Crystal	Space group	Case	Functional	Volume [Å³ per atom]	expt.
Cd2ZnSTe2	P3m1, #156	-	r2SCAN+D3(BJ)	29	-
ordered Ir2Ge0.5Si0.5	P-6m2, #187	-	PW91	14	-
ceria (CeO2)	Fm-3m	+1.5% biaxial strain in the (111) plane	LAK	14	unstrained CeO2 (Fm-3m): volume = 13.20 Å³/atom (diffraction)
TaNb3Mo2	P-3m1	-	DFT (PBEsol)	17	-